First-principles data

Formula  Symmetry  Case  Theory  Result  lab value
Ba2AuAs  R-3m  -  DFT (PBEsol)  polycrystalline transverse sound velocity 1.464 km s⁻¹; Debye temperature Θ_D from the average sound velocity 147.6 K  -
gallium arsenide  -  +2.25% shear deformation between [110] and [001]  PBEsol on HSE06 bands + spin-orbit coupling  mean mobility of electrons over crystal directions at room temperature 9423 cm² V⁻¹ s⁻¹; directionally averaged hole mobility at room temperature 677.3 cm² V⁻¹ s⁻¹  unstrained GaAs (F-43m): hole mobility = 450 cm²/(V s) (295 K, Hall mobility); unstrained GaAs (cubic, F-43m): electron mobility = 8500 cm²/(V s) (300 K)
MnRhTe  F-43m  -  DFT (r2SCAN)  Debye temperature Θ_D from the average sound velocity 236.3 K  -
CdPb4Se3Te2  Cm  -  DFT (r2SCAN)  direction-averaged hole mass m_h (harmonic mean) 0.356 m_e; maximum phonon frequency at Γ (simulation cell) 139.7 cm^-1  -